Ca-Ni-Cu compound CaNi2Cu [#166]
functional: DFT (r2SCAN)
interband part of Im ε(ω) at a photon energy of 3 eV: 11
interband part of Im ε(ω) at a photon energy of 5 eV: 5.7

Fr-Hg-Bi compound Fr4HgBi2 [#166]
functional: r2SCAN+rVV10 shifted to the HSE06 gap
calculated offset of the absorption onset above the band gap: 0.84 eV
direct-transition absorption onset at α = 10 × 10⁴ cm⁻¹: 1.95 eV
α_direct at λ = 589 nm: 17 per μm
limiting efficiency of a 0.5-micrometre-thick solar cell based on the direct absorption spectrum: 9.8 %

Pr-Ir-In compound PrIrIn5 [#123]
functional: DFT (r2SCAN)
elastic stiffness C11: 149 GPa
elastic stiffness C12: 41.2 GPa
elastic stiffness C13: 50.2 GPa
elastic stiffness C33: 135 GPa
elastic stiffness C44: 40.9 GPa
elastic stiffness C66: 39.8 GPa

rhodium silicide Rh2Si [#225]
functional: DFT (r2SCAN)
interband part of Im ε(ω) at a photon energy of 3 eV: 5.4
interband part of Im ε(ω) at a photon energy of 5 eV: 9.0

U-Np-Os compound U3NpOs2 [#8], osmium-189 Mössbauer spectra
functional: DFT (r2SCAN)
mean isomer shift δ (vs. ¹⁸⁹Ir source): -0.94 mm/s

CaPtAl3 [Pnma]
functional: DFT (r2SCAN)
average Bader charge of Ca: 1.33 e
average Bader charge of Pt: -4.38 e
average Bader charge of Al: 1.02 e

alpha-MgCl2 [R-3m]
functional: r2SCAN+rVV10
volume: 22.1 Å^3/atom
lab value: volume = 21.88 Å³/atom (diffraction)

lanthanum iridium platinum selenide La4IrPtSe2 [#10]
functional: r2SCAN+rVV10
remark: metallic, and in good metals electrons carry most of the heat
bulk-to-shear modulus ratio: 2.59
vl: 3.69 km/s
transverse sound velocity: 1.86 km/s
average sound velocity: 2.09 km/s
θ_Debye: 205 K
minimal lattice thermal conductivity (k_min): 0.45 W/mK

TlSO3Cl [#166]
functional: DFT (r2SCAN)
electron effective mass mn* (density of states): 3.3 m_e
effective density of states at the conduction band edge at room temperature: 1.5e+20 cm^-3
energy separation to the next conduction band: 0.53 eV
hole effective mass mh*: 7.7 m_e
mh* (DOS): 27 m_e
effective density of states for holes at room temperature: 3.4e+21 cm^-3

Pd6Zn2B [Fm-3m]
functional: DFT (r2SCAN)
lightness (L*): 86
colour parameter a*: -1
CIELAB yellow-blue coordinate b*: 7
CIE 1976 a,b chroma: 7

C18H16O4S2 [P-1]
functional: r2SCAN+rVV10
volume: 9.3 Å^3/atom
lab value: volume = 10.18 Å³/atom (293 K, diffraction)

thallium magnesium scandium telluride TlMgScTe3 [#11]
functional: r2SCAN+rVV10
average Bader charge of Tl: 0.53 e
average Bader charge of Mg: 1.59 e
average Bader charge of Sc: 1.70 e
average Bader charge of Te: -1.27 e

C22H16N6O10Zn [P-1]
functional: r2SCAN+rVV10
O–H nearest-neighbor distance: 0.98 Å
C–H nearest-neighbor distance: 1.08 Å
C–O nearest-neighbor distance: 1.21 Å
O–N nearest-neighbor distance: 1.24 Å
C–N nearest-neighbor distance: 1.32 Å
C–C nearest-neighbor distance: 1.38 Å

Mg-Nb-Ni-Sn compound MgNbNi2Sn2 [#160]
functional: DFT (r2SCAN)
absolute value of the nuclear quadrupole coupling constant of niobium: 19.1 MHz
highest ν_NQR(Nb): 3.18 MHz

Mn-Ni-Ga compound Mn3Ni4Ga [#139]
functional: DFT (r2SCAN)
interband part of Im ε(ω) at a photon energy of 0.5 eV: 34
interband part of Im ε(ω) at a photon energy of 0.75 eV: 17
interband part of Im ε(ω) at a photon energy of 1 eV: 13
interband part of Im ε(ω) at a photon energy of 1.25 eV: 11
interband part of Im ε(ω) at a photon energy of 1.5 eV: 13
interband part of Im ε(ω) at a photon energy of 2 eV: 14

Ba3NiSb2O9 [#164]
functional: r2SCAN+U
volume: 13.6 Å^3/atom
lab value: Ba3NiSb2O9 (P63mc): volume = 14.15 Å³/atom (diffraction)

zirconium selenide Zr2Se3 [#11]
functional: DFT (r2SCAN)
ΔHf: -1.56 eV atom⁻¹

C10H10AuN2O2S8 [#14]
functional: r2SCAN+rVV10
wavelength of the reflectance dip: 540 nm
dip reflectance: 15 %

potassium gold neptunium selenide KAuNpSe3 [#63]
functional: r2SCAN+rVV10 shifted to the HSE06 gap
calculated offset of the absorption onset above the band gap: 0.44 eV
direct-transition absorption onset at α = 10 × 10⁴ cm⁻¹: 2.01 eV
α_direct at λ = 589 nm: 14 per μm
limiting efficiency of a 0.5-micrometre-thick solar cell based on the direct absorption spectrum: 19.2 %

C12H10ClIN2 [#2]
functional: r2SCAN+rVV10
shear modulus of elasticity: 4.3 GPa
elastic modulus: 11.5 GPa
lateral contraction ratio ν: 0.35
density: 1.92 g/cm^3
B: 11.9 GPa
AU: 3.1

cesium lead palladium chloride CsPbPdCl6 [#5]
functional: hybrid DFT (HSE06)
calculated smallest direct band-gap energy Eg,dir: 2.11 eV

Cd3(SeO3)2Cl2 [C2/m]
functional: DFT (r2SCAN)
distance to the convex hull: 23 meV/atom
crystal binding energy relative to isolated atoms: 3.30 eV atom⁻¹
density: 4.86 g/cm^3

Ca4Sb6O19 [#197]
functional: DFT (r2SCAN)
ΔHf: -2.11 eV atom⁻¹

Mg-Pt compound Mg5Pt [#51]
functional: DFT (r2SCAN)
reflectance at a wavelength of 450 nm: 79 %
reflectance at a wavelength of 550 nm: 81 %
reflectance at a wavelength of 633 nm: 85 %
reflectance at a wavelength of 650 nm: 85 %